DFT results

Crystal, Space group, System, Functional, Remark, Result, observed
rhombohedral Cd4La3GdPd8, R-3m, -, MACE-MPA-0 (machine-learned potential), doubtful: the cell and its end members may not have kept one structure, energy of mixing from CdLaPd2 and CdGdPd2 in the R-3m structure 10.84 meV/atom, -
Fe2Ir, Cmcm, "(001) surface, 10.1 Å film", HSE06, not the ground state, net moment 2.3 μB/atom, -
orthorhombic PbHgZn2Te4, Pmm2, "neutral tellurium vacancy (V_Te) (next to 1 Hg, 1 Pb and 2 Zn), 32-atom simulation cell, with respect to the elemental phases", r2SCAN, -, defect formation energy 1.1 eV, -
KAg2, P63/mmc, "(10-10) surface, 9.9 Å film", PBEsol, -, surface energy 0.4 J/m2, -
monoclinic SrIn2P2, C2/m, -, GW (G₀W₀@HSE06), -, theoretical band gap 1.0 eV, -
rhombohedral ordered CdS0.6Te0.4(11-20) surface, R3m, film 4.3 angstroms in thickness, r2SCAN, -, surface energy 0.3 J/m2, -
monoclinic ordered In0.5Ga0.5S(010) surface, P2_1/m, film 5.5 angstroms in thickness, r2SCAN, -, theoretical band gap 1.8 eV, -
anticotunnite Mg2Si, -, -, PET-OMat-S (machine-learned potential), -, energy of formation -0.1 eV/atom, Mg2Si (Fm-3m): formation enthalpy -67 kJ/mol
monoclinic ordered CdS0.2Te0.8, Cm, "indium on the cadmium site (In_Cd) (site 1 of 5), site fraction 1/15", r2SCAN, -, lattice constant a 7.916 Å; lattice constant b 4.569 Å; lattice constant c 18.80 Å; mean distance from the doped site to its 4 nearest neighbours 2.796 Å; change in volume per atom 1.267 %, -
Pb2Sn4S3Se3, P2/m, "Sb substituting for Sn (site 1 of 2), 1 in 8", HSE06, -, theoretical gap between filled and empty levels 0.000 eV, -
monoclinic Zr4Pt4SiGe3, Pm, -, PET-OMat-S (machine-learned potential), -, bulk modulus 168 GPa, -
MnAu2Zn, -, "slab model of the (110) surface, thickness ≈ 9 Å, Pt substituted for the outermost Au", HSE06, -, theoretical band gap 0.0 eV, -
rhombohedral Na2TaNbO6, R3, -, r2SCAN, doubtful: two programs disagree under PBEsol, hole mass (harmonic mean over directions) 3.987 m_e, -
AuCd-type MoPt(110) surface, -, film 8.1 angstroms in thickness, HSE06, doubtful: it includes the strain energy of another functional's geometry, surface energy 3.0 J/m2, -
RhPdO2 delafossite, -, -, PBEsol, -, theoretical band gap 0.0 eV, "band gap 0 eV (metallic, no gap)"
monoclinic Cd2Zn2Se3Te, Pm, -, r²SCAN+rVV10, doubtful: it includes the strain energy of another functional's geometry, energy of formation -0.7 eV/atom, -
tetragonal Y2Ir3NiAl4, P-4m2, "neutral native nickel interstitial (Ni_i), 30-atom simulation cell, with respect to the elemental phases", HSE06, doubtful: it includes the strain energy of another functional's geometry, defect formation energy 0.9 eV, -
RuPdGa2, -, "slab model of the (110) surface, thickness ≈ 9 Å, Sn substituted for the outermost Ga", HISS, -, theoretical band gap 0.0 eV, -
rhombohedral Ba2La2NiTe2O12, R-3, -, PBEsol, -, theoretical widest gap near the Fermi level 0.997 eV; theoretical gap between filled and empty levels 0.997 eV, -
monoclinic Ta2W2S3Se5, Cm, -, rev-vdW-DF2, -, volume 20 Å³/atom, -
monoclinic MgPb4Se5(100) surface, C2/m, film 6.1 angstroms in thickness, PBEsol, -, surface energy 0.4 J/m2, -
orthorhombic AgAlTe2(110) surface, Pmn2_1, film 7.9 angstroms in thickness, HSE06, -, theoretical band gap 2.2 eV, "bulk AgAlTe2 (I-42d): band gap 2.27 eV (300 K, room-temperature measurement quoted from Tell et al.)"
monoclinic Au3Sb2, P2_1/c, "gallium on the gold site (Ga_Au) (6-fold site), site fraction 1/18", HSE06, -, density of states within about 0.4 eV of the Fermi level 0.312 states/eV per atom, -
parkerite-type Ni3Bi2Se2, -, -, LDA, -, density of states within about 0.4 eV of the Fermi level 0.388 states/eV per atom, -
orthorhombic FeNi5, Cmmm, -, r2SCAN, -, density of states within about 0.2 eV of the Fermi level 0.691 states/eV per atom; spin polarisation near the Fermi level -58.96 %; largest spin moment on one atom 3.094 μB, -
monoclinic Co2Ag2Cu3, Cm, "gold on the silver site (Au_Ag) (next to 4 Ag, 5 Co and 3 Cu), site fraction 1/10", r2SCAN, -, substitution energy -0.4 eV, -
monoclinic NbSe4, C2/c, "zirconium on the niobium site (Zr_Nb), site fraction 1/6", HSE06, "doubtful: the cells may differ in a second way, such as a distortion that only some of them made, so their differences needn't come from the stated change", density of states within about 0.4 eV of the Fermi level 0.111 states/eV per atom, -
monoclinic BaMnGa2Ge, P2/m, "cadmium on the gallium site (Cd_Ga), site fraction 1/12", r2SCAN, -, density of states within about 0.4 eV of the Fermi level 0.369 states/eV per atom, -
rhombohedral Ru2PtNiAl4(11-20) surface, R-3m, film 10.5 angstroms in thickness, PBEsol, -, work function 4.9 eV, -
tetragonal MnPd5Ga, P4/mmm, "silver on the palladium site (Ag_Pd) (12-fold site), site fraction 1/20", LDA, -, density of states within about 0.4 eV of the Fermi level 0.678 states/eV per atom; spin polarisation near the Fermi level 14.60 %; net spin moment of the cell 15.6 μB; largest spin moment on one atom 3.631 μB, -
rhombohedral Hf2V3Pt, R-3m, "zinc on the platinum site (Zn_Pt), site fraction 1/4", r²SCAN+rVV10, -, density of states within about 0.4 eV of the Fermi level 0.857 states/eV per atom, -
tetragonal RbCl2, I4/mmm, "neutral native rubidium interstitial (Rb_i), in the rubidium-rich limit, using a cell of 30 atoms", PBEsol, -, defect formation energy -1.5 eV, -